1. LiCd2InSe4 [I-42m, #121], +1.5% (001) biaxial strain: vdW-DF directional harmonic mean hole mass ⟨1/m_h*⟩⁻¹ 0.379 m_0
2. KCN [R3m, #160]: PBEsol V/N 18.7 A^3/atom
3. Hf2TaPtS8 [P3m1]: r²SCAN+rVV10 incompressibility 43 GPa
4. ZrTaCoSi2 [I-4m2, #119]: PBEsol+SOC electronic density of states near the Fermi level (within about 0.2 eV) 0.724 states/eV per atom, largest on-site spin moment 1.049 μ_B, magnitude of the largest atomic orbital magnetic moment 0.049 μ_B
5. CsRbAg2Br6 [I-4m2, #119]: PBEsol computed band-gap energy 0.00 eV
6. Nb3As2 [P4/m, #83]: rSCAN (remark: doubtful: it includes the strain energy of another functional's geometry) ΔE_f -0.69 eV atom⁻¹
7. Ge5Si2 [R3m], at 3 GPa: PBEsol directional harmonic mean hole mass ⟨1/m_h*⟩⁻¹ 0.102 m_0
8. CoGeO3 [Cmcm]: r2SCAN (remark: not the ground state) V/N 9.4 A^3/atom [lab value: CoGeO3 (C2/c): volume 11.11 Å³/atom (diffraction)]
9. FePd3B4 [Pmm2, #25]: MACE-MPA-0 (machine-learned potential) ΔE_f -0.01 eV atom⁻¹
10. MnFe3Co3Pt [Pmm2, #25], +2.4% (010) biaxial strain: PBEsol electronic density of states near the Fermi level (within about 0.2 eV) 0.875 states/eV per atom, near-E_F spin polarization -8.83 %, largest on-site spin moment 2.775 μ_B, E(ε) − E(0) 14.77 meV/atom, avg. in-plane stress (+ = tension) 8.018 GPa
11. D019 WCo3 [P6_3/mmc, #194], +1.2% (0001) biaxial strain: HSEsol computed band-gap energy 0.00 eV
12. Zr3Se [Cmcm, #63], +4.5% [010] uniaxial strain, lateral dimensions fixed: PBEsol electronic density of states near the Fermi level (within about 0.2 eV) 0.770 states/eV per atom, E(ε) − E(0) 22.51 meV/atom, σ (uniaxial, tension positive) 7.325 GPa
13. RuNi6Cu [P4/mmm, #123]: HSE06 ΔE_f 0.01 eV atom⁻¹
14. HfTaCoSi2 [I-4m2, #119]: LDA (remark: doubtful) lowest zone-centre optic mode frequency (negative when imaginary) -132.3 cm^-1
15. UPS [P4/nmm, #129]: WC electronic density of states near the Fermi level (within about 0.2 eV) 1.613 states/eV per atom, near-E_F spin polarization 69.63 %, largest on-site spin moment 1.739 μ_B [lab value: ordered moment 1.6 μB (ZrSiS type, for U)]
16. InGaSSe [Pmn2_1, #31]: r2SCAN maximum distance from S to its first-shell neighbors 2.550 Å
17. TaNb2Mo3 [I4/mmm], I4/mmm order with 56% unlike pairs: r²SCAN+SOC electronic density of states near the Fermi level (within about 0.4 eV) 0.694 states/eV per atom
18. Mg3Zn3S2Se4 [P3m1, #156]: r2SCAN electron effective mass m* 0.18 m_0
19. LaY3As4 [Cmmm]: PET-OMat-S (machine-learned potential) G_Hill 43.92 GPa, Young's modulus (Voigt–Reuss–Hill average) 108.9 GPa, Voigt-Reuss-Hill Poisson ratio ν_VRH 0.239, aggregate compressional wave velocity V_P 4.771 km s⁻¹, transverse wave speed c_T in a polycrystalline solid 2.793 km s⁻¹, Debye temperature from elastic constants 311.2 K
20. antifluorite K2SnCl6, -1% (001) biaxial strain: r2SCAN E(ε) − E(0) 0.634 meV/atom, avg. in-plane stress (+ = tension) -0.265 GPa
21. CsRbCa2Bi2 [P4mm]: PBEsol incompressibility 17 GPa
22. Ni8As2P [C2/m, #12], +1.6% (001) biaxial strain: HSE06 electronic density of states near the Fermi level (within about 0.4 eV) 0.308 states/eV per atom
23. Rb2LiCrI6 [P-3m1, #164], -0.75% (0001) biaxial strain: HSE06 magnetic moment 0.30 Bohr magnetons per atom
24. Zr2PdAuGa2 [P3m1, #156], P3m1-ordered, unlike-pair fraction 25%: PET-OMAD-S (machine-learned potential) G_Hill 37.99 GPa, Young's modulus (Voigt–Reuss–Hill average) 102.1 GPa, highest Γ-point phonon frequency of the simulation cell 223.1 cm^-1, energy relative to the P-3m1 ordering with 25% unlike pairs 2.010 meV/atom, Voigt-Reuss-Hill Poisson ratio ν_VRH 0.343, aggregate compressional wave velocity V_P 3.989 km s⁻¹